Computed values

YCrO4 in I41/amd by RPBE → lattice constant a 7.256 Å, lattice constant c 6.317 Å [observed: a = 7.112, c = 6.251 Å (diffraction)]
demicheleite-(Br) (BiSBr) in Pnma by vdW-DF3-opt2 → lattice constant a 8.185 Å, lattice constant b 4.063 Å, lattice constant c 9.781 Å [observed: a = 8.155, b = 4.064, c = 9.86 Å (powder X-ray diffraction, on the paper's own axes)]
C15 Laves phase CeIr2 by revTPSS → lattice constant a 7.529 Å [observed: a = 7.581 Å (single crystal, single-crystal X-ray diffraction)]
ICl in P21/c by HSEsol → lattice constant a 12.709 Å, lattice constant b 4.342 Å, lattice constant c 11.649 Å, cell angle β 114.22 degrees
rock salt hafnium nitride by r2SCAN-L → lattice constant a 4.538 Å [observed: a = 4.52 Å (fcc)]
Ag2I4MoO14 in C2/c, #15 by r2SCAN+rVV10 → lattice constant a 12.487 Å, lattice constant b 5.586 Å, lattice constant c 17.323 Å, cell angle β 99.60 degrees
aluminum iodide (AlI3) in P21/c, #14 by r2SCAN-L → lattice constant a 9.782 Å, lattice constant b 6.265 Å, lattice constant c 12.176 Å, cell angle β 108.04 degrees
A-type praseodymium(III) oxide by r2SCANh → lattice constant a 3.889 Å, lattice constant c 6.076 Å [observed: a = 3.851, c = 5.996 Å (hexagonal La2O3 type)]
I4STl6 in P4/mnc, #128 by r2SCAN+D3 → lattice constant a 9.185 Å, lattice constant c 9.682 Å [observed: a = 9.176, c = 9.588 Å (293 K, diffraction)]
M'-type yttrium tantalate by PBE0 → lattice constant a 5.110 Å, lattice constant b 5.473 Å, lattice constant c 5.292 Å, cell angle β 96.47 degrees [observed: a = 5.109, c = 5.296 Å (powder, synchrotron X-ray diffraction, on the paper's own axes)]
tetragonal potassium bifluoride by r2SCAN → lattice constant a 5.623 Å, lattice constant c 6.746 Å [observed: a = 5.668, c = 6.801 Å (X-ray diffraction)]
Aurivillius-phase strontium bismuth niobate in Cmc21, #36 by vdW-DF-cx → lattice constant a 24.747 Å, lattice constant b 5.548 Å, lattice constant c 5.544 Å [observed: a = 25, b = 5.506, c = 5.506 Å (diffraction, on the paper's own axes)]
zinc blende gallium antimonide by vdW-DF2 → lattice constant a 6.424 Å [observed: a = 6.094 Å (300 K)]
ErPt3 in Pm-3m, #221 by r2SCAN0 → lattice constant a 4.044 Å [observed: a = 4.052 Å (X-ray powder diffraction)]
potassium nonahydridorhenate (K2ReH9) in P-62m, #189 by vdW-DF-cx → lattice constant a 9.468 Å, lattice constant c 5.506 Å [observed: a = 9.585, c = 5.532 Å (powder, synchrotron X-ray diffraction)]
terbium diboride (TbB2) in P6/mmm, #191 by BLYP → lattice constant a 3.329 Å, lattice constant c 3.964 Å [observed: a = 3.28, c = 3.86 Å (hexagonal)]
tungsten tetraboride (WB4) in P63/mmc, #194 by optB86b-vdW → lattice constant a 2.952 Å, lattice constant c 10.998 Å
Fe2P-type palladium silicide by rev-vdW-DF2 → lattice constant a 6.489 Å, lattice constant c 3.514 Å [observed: a = 6.496, c = 3.433 Å (Fe2P type)]
defect chalcopyrite HgIn2Te4 in I-4 by PBEsol → lattice constant a 6.232 Å, lattice constant c 12.398 Å [observed: a = 6.18, c = 12.3 Å]
CsCl-type RuZr by HSE06 → lattice constant a 3.249 Å [observed: a = 3.253 Å (diffraction)]
pyrite-type manganese ditelluride by rev-vdW-DF2 → lattice constant a 6.528 Å [observed: a = 6.943 Å]
tetragonal sodium thiophosphate by r2SCAN-L → lattice constant a 6.896 Å, lattice constant c 7.068 Å [observed: a = 6.956, c = 7.088 Å (tetragonal, powder XRD)]
CuSCN in Pbca by MS2 → lattice constant a 6.586 Å, lattice constant b 10.950 Å, lattice constant c 7.192 Å [observed: a = 6.662, b = 10.994, c = 7.224 Å (diffraction, on the paper's own axes)]
TaPt3 in P21/m by r2SCAN+D3 → lattice constant a 4.871 Å, lattice constant b 5.540 Å, lattice constant c 9.284 Å, cell angle β 100.60 degrees
Ge3La5 in P63/mcm, #193 by MS2 → lattice constant a 8.954 Å, lattice constant c 6.846 Å [observed: a = 8.946, c = 6.893 Å (polycrystal, powder X-ray diffraction)]
Hg3Se4Tl2 in C2/c, #15 by HSEsol → lattice constant a 11.991 Å, lattice constant b 6.898 Å, lattice constant c 13.327 Å, cell angle β 115.49 degrees
antifluorite Na2S in Fm-3m by PBEsol → lattice constant a 6.508 Å [observed: a = 6.537 Å (anti-fluorite, 298 K)]
rock salt ytterbium telluride by r2SCAN → lattice constant a 6.271 Å [observed: a = 6.36 Å]
In3Lu5 in P63/mcm, #193 by PBE0 → lattice constant a 8.862 Å, lattice constant c 6.443 Å
nickel orthotellurate (Ni3TeO6) in R3, #146 by LDA → lattice constant a 5.009 Å, lattice constant c 13.572 Å [observed: a = 5.106, c = 13.762 Å (295 K, X-ray powder diffraction)]
B20 rhenium monosilicide by HSE06+D3 → lattice constant a 4.702 Å [observed: a = 4.775 Å (FeSi type)]
Cr3B4 in Immm by MS2 → lattice constant a 2.946 Å, lattice constant b 2.983 Å, lattice constant c 12.804 Å [observed: a = 2.952, b = 2.986, c = 13.02 Å (diffraction, on the paper's own axes)]